First-principles data

With vdW-DF-cx+U, we obtain for ZrW2O8 (zirconium tungstate) in P-3m1, trigonal a volume of 16.2 Å³ per atom. In the lab, ZrW2O8 (P213) shows a volume of 17.44 Å³/atom (diffraction).
Calculations on HfO4Sn in Cmmm, orthorhombic with DFT-r2SCAN yield a lattice constant a of 6.769 Å, a lattice constant b of 6.819 Å, a lattice constant c of 3.198 Å, a density of 8.128 g/cm³ and a mean distance to the nearest neighbour of 2.071 Å.